Cd5S4Se (R3m), at 6 GPa | LDA | volume 23.1 Å³ per atom
K2CaZrS4 (P2/m) | vdW-DF2 | volume 26.3 Å³ per atom
Ni7Al (I4/mmm), +1.5% biaxial strain in the (100) plane | HSE06 (remark: doubtful) | volume 11.3 Å³ per atom
B2 IrAl (Pm-3m), -2.25% uniaxial strain along [001] | HSE06 | volume 13.1 Å³ per atom
In₇As₂Sb₅ (R3m, No. 160), +0.75% uniaxial strain along [11-20] | PET-MAD-S 1.6 (machine-learned potential) | volume 33.1 Å³ per atom
Nb (Fddd, No. 70) | HISS | volume 18.2 Å³ per atom [expt.: Nb (Im-3m): volume 18.07 Å³/atom (diffraction)]
ordered Sn₀.₃₇₅Si₀.₁₂₅Ge₀.₅ (Amm2, No. 38), +1% biaxial strain in the (100) plane | rev-vdW-DF2 | volume 28.8 Å³ per atom
In₃AlGa₂P₆ (C2/m, No. 12) | PBEsol | volume 18.3 Å³ per atom
MgO (Fm3̄m, No. 225) | PBEsol+D3 | volume 9.3 Å³ per atom [expt.: volume 9.33 Å³/atom (298 K, diffraction)]
V (Fddd) | r²SCAN | volume 13.5 Å³ per atom [expt.: V (Im-3m): volume 13.86 Å³/atom (diffraction)]
ordered In₀.₆Ga₀.₄As₀.₈Sb₀.₂ (R3m, No. 160), +1% biaxial strain in the (0001) plane | MACE-MPA-0 (machine-learned potential) | volume 29.1 Å³ per atom
Al₄NAs₃ (Amm2, No. 38), +3% biaxial strain in the (010) plane | r²SCAN | volume 20.0 Å³ per atom
InBr2I (P63/mmc) | r²SCAN | volume 47.8 Å³ per atom
MgHfF₆ (Fm3̄m, No. 225) | LDA | volume 15.1 Å³ per atom
ordered Ba₂SnSe₀.₅S₃.₅ (P1, No. 1) | GAM | volume 32.4 Å³ per atom
SrYAgSe3 (Cmcm) | r2SCAN+D3(BJ)-ATM | volume 25.3 Å³ per atom
chalcopyrite AgGaS2 (I-42d), +0.75% uniaxial strain along [001] | PBEsol | volume 21.0 Å³ per atom [expt.: unstrained AgGaS2 (I-42d): volume 21.15 Å³/atom (diffraction)]
Ag₃TiRh₄ (P4/mmm, No. 123) | PBEsol | volume 14.8 Å³ per atom
ordered Hg₀.₂Zn₀.₈S₀.₄Se₀.₆ (R3m, No. 160) | r2SCAN+rVV10 | volume 22.4 Å³ per atom
Sc₂Y (P6/mmm, No. 191) | HISS | volume 28.1 Å³ per atom
ordered W₀.₅Mo₀.₅Pt₂ (P4/mmm, No. 123) | r²SCAN | volume 15.3 Å³ per atom
KSbF6 (R-3) | SevenNet-0 (machine-learned potential) | volume 16.4 Å³ per atom
In4CN2O (I-42m) | r²SCAN | volume 16.0 Å³ per atom
LaZn₂Sb (P4/mmm, No. 123) | HSE06 | volume 24.2 Å³ per atom
Pt₂Cu₃ (C2/m, No. 12) | AM05 | volume 12.9 Å³ per atom
W₂CrS₄Se₂ (P3m1, No. 156) | rVV10 | volume 19.4 Å³ per atom
InMnVCl₆ (P312, No. 149) | r²SCAN | volume 25.0 Å³ per atom
Co₈Sn (I4/mmm, No. 139) | HSE03 | volume 12.4 Å³ per atom
ordered Hg₀.₈Zn₀.₂S (I4̄m2, No. 119) | HSE06 | volume 24.7 Å³ per atom
ZrO2 (Pca21), +1% biaxial strain in the (010) plane | r²SCAN | volume 11.5 Å³ per atom [expt.: unstrained ZrO2 (Pca21): volume 11.28 Å³/atom (diffraction)]
Ba₂SnPbO₆ (C2/m, No. 12), +2% uniaxial strain along [100] | PBEsol | volume 15.0 Å³ per atom
LiNbOsSn (F4̄3m, No. 216) | LAK | volume 16.3 Å³ per atom